Simulation summary

BaSrTiVO6 (space group Pmmm) / PET-OMat-S (machine-learned potential) / volume per atom 12.5 Å3/atom
Cs2SnI6 (space group Fm-3m) / PBEsol / volume per atom 42.9 Å3/atom; vs experimental value: volume 43.67 Å³/atom (293 K, diffraction)
CrB-type molybdenum monoboride / PBEsol / volume per atom 10.2 Å3/atom; vs experimental value: MoB (I41/amd): volume 10.23 Å³/atom (diffraction)
AgCu$_{4}$Al$_{5}$ (space group Cm, no. 8) / EAM (force field) (remark: doubtful: it relaxed to a cell whose proportions differ from the given one's by over 8%) / volume per atom 15.8 Å3/atom
TiPtSi2 (space group Pmn21) / PET-OMAD-S (machine-learned potential) / volume per atom 15.1 Å3/atom
YSc$_{3}$AlN$_{5}$ (space group Imm2, no. 44) / PET-MAD-S 1.6 (machine-learned potential) / volume per atom 11.5 Å3/atom
HfSnO$_{4}$ (space group P2$_{1}$2$_{1}$2, no. 18) / PBEsol / volume per atom 12.0 Å3/atom
Cs3CuO (space group P63/mmc) / PBEsol / volume per atom 37.3 Å3/atom
Zr3TiN2 (space group Amm2) / PET-OMat-S (machine-learned potential) / volume per atom 15.3 Å3/atom
titanium dioxide(B) (space group C2/m, no. 12) / rigid-ion Morse (force field) (remark: doubtful: it relaxed to a cell whose proportions differ from the given one's by over 8%) / volume per atom 12.3 Å3/atom; vs experimental value: TiO2 (P42/mnm): volume 10.39 Å³/atom (300 K, diffraction)
In$_{3}$Se$_{2}$S (space group Cm, no. 8) / PET-OMAD-S+D3(BJ) (machine-learned potential) / volume per atom 26.4 Å3/atom
MgCdZn$_{2}$SeTe$_{3}$ (space group Pm, no. 6) / PET-OMAD-S+D3(BJ) (machine-learned potential) / volume per atom 28.1 Å3/atom
NiAs-type nickel(II) sulfide / LDA / volume per atom 12.5 Å3/atom; vs experimental value: volume 13.60 Å³/atom (diffraction)
InGaN$_{2}$ (space group Cm, no. 8) / PET-OMAD-S (machine-learned potential) / volume per atom 13.4 Å3/atom
tetragonal zirconium dioxide / SevenNet-0 (machine-learned potential) / volume per atom 11.8 Å3/atom; vs experimental value: volume 11.16 Å³/atom (diffraction)
PbSiGe$_{2}$ (space group P3m1, no. 156) / PBEsol / volume per atom 26.1 Å3/atom
Li$_{2}$PdO$_{2}$ (space group Immm, no. 71) / SevenNet-l3i5 (machine-learned potential) / volume per atom 10.8 Å3/atom; vs experimental value: volume 10.41 Å³/atom (diffraction)
fct CoPt / MEAM (force field) / volume per atom 13.5 Å3/atom; vs experimental value: volume 13.34 Å³/atom (diffraction)
Cd2SeS (space group R3m) / PET-OMAD-S (machine-learned potential) / volume per atom 26.4 Å3/atom
HfTiN$_{2}$ (space group P4/mmm, no. 123) / PBE / volume per atom 10.7 Å3/atom
Sn$_{4}$S$_{2}$TeSe$_{5}$ (space group Pm, no. 6) / PBE+D3(BJ) / volume per atom 25.6 Å3/atom
IrTe2 (space group C2/m) / PET-OMat-S (machine-learned potential) / volume per atom 24.7 Å3/atom; vs experimental value: IrTe2 (C2): volume 23.77 Å³/atom (100 K, diffraction)
Ba$_{6}$SiGeO$_{10}$ (space group I$\bar{4}$2m, no. 121) / PBEsol / volume per atom 16.9 Å3/atom
zinc-blende tungsten carbide / PBEsol / volume per atom 12.7 Å3/atom; vs experimental value: WC (P-6m2): volume 10.38 Å³/atom (300 K, diffraction)